At the PET-OMat-S (machine-learned potential) level, the Ag-Rh-Cu compound Ag<sub>3</sub>RhCu<sub>6</sub> (space group Pm, #6) shows an isotropic aggregate V<sub>S</sub> of 2.079 km s⁻¹ and an elastic Debye temperature θ<sub>D</sub> of 289.0 K.
At the GGA-PBEsol level, the barium chromium fluoride BaCrF<sub>6</sub> (space group R-3, #148) shows a volume per atom of 19.1 A^3/atom. In experiments on BaCrF6 (R-3m), the volume is 13.83 Å³/atom (diffraction).
At the r2SCAN0 level, the chromium nitride CrN<sub>2</sub> (space group P6<sub>3</sub>/mmc, #194) shows a volume per atom of 7.5 A^3/atom.
According to HSE, the lithium tin bromide LiSnBr<sub>3</sub> (space group P2<sub>1</sub>/m, #11) has a calculated E<sub>gap</sub> of 3.34 eV.